Computed values

GaSbSe2Te (Cm), atomically thin sheet, 1 monolayer
functional: r2SCAN+D3(BJ)
remark: doubtful
work function: 5.11 eV

Au-Cu compound Au3Cu, film with its surfaces parallel to the (111) planes, approximately 9 Å thick, with Ni on the outermost Au sites
functional: PBEsol
work function: 4.96 eV

fluorite-type H2Ti(111), thickness t = 17.9 Å
functional: LDA
work function: 4.63 eV

scandium yttrium nitride Sc2YN3 (P-3m1), (10-10) slab, thickness t = 8.5 Å
functional: PBEsol
work function: 3.66 eV

ordered TiGe0.5Si1.5(100) (C2), thickness t = 4.2 Å
functional: vdW-DF-cx
work function: 4.36 eV

PtIr (R-3m), (11-20) surface, 6.9 Å film
functional: PBEsol
work function: 5.23 eV

vanadium niobium oxide VNbO4 (P-42_1m), (100) slab, thickness t = 4.7 Å
functional: PBEsol
work function: 5.02 eV

pyrite PdSe2(110), thickness t = 6.7 Å
functional: r2SCAN
work function: 5.06 eV
measured: PdSe2 (puckered pentagonal layered, Pbca): work function 4.88 eV (film, 20 layers, Kelvin probe force microscopy)

Co(111) (Fm-3m), thickness t = 18.3 Å
functional: PBEsol
work function: 5.14 eV
measured: Co (fcc, Fm-3m): work function 5 eV

ordered Hf0.5Zr0.5In(010) (P2_1/m), thickness t = 4.1 Å
functional: LDA
work function: 4.33 eV

Au2CuSn3 (R-3c), (11-20) surface, 7.4 Å film
functional: PBEsol
work function: 4.29 eV

MoVS4 (Pmma), sheet, 1 layer
functional: optB88-vdW
work function: 6.17 eV

AsIRh (P3m1), atomically thin sheet, 1 monolayer
functional: PBE+D3(BJ)
remark: doubtful
work function: 4.57 eV

ordered W0.5Mo0.5Te2, Bi-for-Te substitution (BiTe) (next to 2 Mo and 1 W) in a sheet, substituted fraction x = 1/24
functional: PBE
work function: 4.72 eV

ordered Zr0.5Ti0.5Si(100) (P2_1/m), thickness t = 5.1 Å
functional: PBEsol
work function: 3.82 eV

Fe-Ni compound Fe2Ni3, film with its surfaces parallel to the (001) planes, ~13 Å thick ({110} of the parent cubic lattice), outermost Ni replaced by Pt
functional: PBE
work function: 4.93 eV

Au-Cu-Sn compound AuCuSn2 (Pnnm), (001) slab, thickness t = 8.6 Å
functional: PBEsol
work function: 4.54 eV

1T-PtSe2 (P-3m1), atomically thin sheet, 4 ML
functional: r2SCAN+SOC
remark: doubtful
work function: 4.81 eV

chromium boride CrB (Cmcm), (001) slab, thickness t = 5.8 Å
functional: PBEsol
work function: 4.86 eV
measured: CrB (Cmcm): work function 3.03 eV (298 K)

Ti-Al compound TiAl (P-6m2), (11-20) slab, thickness t = 10.1 Å
functional: PBE
work function: 3.44 eV

strontium silicide SrSi2 (P4_332), (001) slab, thickness t = 6.5 Å
functional: PBE
work function: 3.40 eV

VSi2, (0001) film, about 10 Å thick
functional: LDA
remark: doubtful
work function: 4.37 eV

2H-S2Ta (P6_3/mmc), atomically thin sheet, 3 ML
functional: WC
work function: 5.98 eV
measured: S2Ta (P63/mmc): work function 5.6 eV

CoNiB2 (Pmn21), (100) surface, 5.9 Å film
functional: LDA
work function: 5.47 eV